[DFT (PBE)] rhombohedral InBN₂ (R3m): calculated minimum direct band gap = 0.781 eV
[HSE06@PBE] tetragonal Li₂TaNbO₆ (I4mm), +0.75% biaxial strain parallel to (001): calculated minimum direct band gap = 3.874 eV
[HSE06@PBE] monoclinic Sr₂InTaO₆ (C2/m), +2% biaxial strain parallel to (100): calculated minimum direct band gap = 5.404 eV; vs measured: unstrained Sr2InTaO6 (P21/c): band gap 3.84 eV (powder, diffuse reflectance)
[GW (G₀W₀@PBE)] trigonal Cu₂InGaO₄ (P-3m1), +1.5% uniaxial strain parallel to [0001]: calculated minimum direct band gap = 2.129 eV
[DFT (PBEsol)] ferroelectric orthorhombic HfO₂, +1.6% uniaxial strain parallel to [100]: calculated minimum direct band gap = 4.518 eV; vs measured: unstrained HfO2 (monoclinic, P21/c): smallest direct gap 5.61 eV (powder, 300 K, diffuse reflectance)
[HSE06@PBE] monoclinic HfMoO₅ (Pm), -3% uniaxial strain parallel to [100]: calculated minimum direct band gap = 2.157 eV
[hybrid DFT (HSE06)] SrMgBr4 (P4/mmm): calculated minimum direct band gap = 3.063 eV
[revTPSS] hexagonal CsMgCl₃, -3% biaxial strain parallel to (0001): calculated minimum direct band gap = 5.717 eV; vs measured: unstrained CsMgCl3 (P63/mmc): band gap 8.5 eV
[optB88-vdW] tetragonal HfZr₃S₈ (P-42m), at p = 6 GPa: calculated minimum direct band gap = 0.951 eV
[hybrid DFT (HSE06)] Y3Sc2GaN6 (P3m1): calculated minimum direct band gap = 2.070 eV
[DFT (r2SCAN)] InI3, sheet: calculated minimum direct band gap = 2.318 eV
[DFT-LDA] ZrS₂, 2D sheet, isotropic in-plane strain of -1%: calculated minimum direct band gap = 1.520 eV